{"formula": "Sc14Sn3N13", "sg": "R-3m, no. 166", "xc": "r²SCAN+rVV10", "mean atomic volume [Å3/atom]": 13.0}
{"formula": "CsTa12Ge3C6Se6", "sg": "P-62m", "xc": "r²SCAN", "mean atomic volume [Å3/atom]": 18.4}
{"formula": "FeWN2", "sg": "P-6m2", "xc": "r²SCAN", "mean atomic volume [Å3/atom]": 9.8}
{"formula": "Zr4GaSi7", "sg": "Imm2", "xc": "r²SCAN", "mean atomic volume [Å3/atom]": 16.9}
{"formula": "Sc3Zr2N4", "sg": "R-3m, no. 166", "xc": "r²SCAN", "mean atomic volume [Å3/atom]": 13.2}
{"formula": "BaBeO2", "sg": "Fmmm, no. 69", "xc": "r²SCAN", "mean atomic volume [Å3/atom]": 16.0}
{"formula": "YP3O9", "sg": "C222_1, no. 20", "xc": "r²SCAN", "mean atomic volume [Å3/atom]": 12.7, "experiment": "YP3O9 (P21/m): volume = 14.33 Å³/atom (diffraction)"}
{"formula": "Ni7FeGe8Te8O48", "sg": "P-3, no. 147", "xc": "r²SCAN+U", "mean atomic volume [Å3/atom]": 10.6}
{"formula": "Gd4Hf3O12", "sg": "R3, no. 146", "xc": "r²SCAN", "mean atomic volume [Å3/atom]": 13.3}
{"formula": "BiNbO5", "sg": "Cc", "xc": "r²SCAN", "mean atomic volume [Å3/atom]": 12.8}
{"formula": "CsSc5Zr2Te12", "sg": "C2/m, no. 12", "xc": "r²SCAN+rVV10", "mean atomic volume [Å3/atom]": 35.1}
{"formula": "Ba6Cu4Sc3InO10S4", "sg": "Amm2, no. 38", "xc": "r²SCAN", "mean atomic volume [Å3/atom]": 16.8}
{"formula": "MgNiSi", "sg": "Pnma, no. 62", "xc": "r²SCAN", "mean atomic volume [Å3/atom]": 14.1}
{"formula": "TmTaC2", "sg": "Pnma, no. 62", "xc": "r²SCAN", "mean atomic volume [Å3/atom]": 13.4}
{"formula": "CsCu3Co4Ge2O12", "sg": "C2/m, no. 12", "xc": "r²SCAN+U", "mean atomic volume [Å3/atom]": 12.2}
{"formula": "NiCr2O4", "sg": "R-3m", "xc": "r²SCAN+U", "mean atomic volume [Å3/atom]": 10.3, "experiment": "NiCr2O4 (I41/amd): volume = 10.07 Å³/atom (diffraction)"}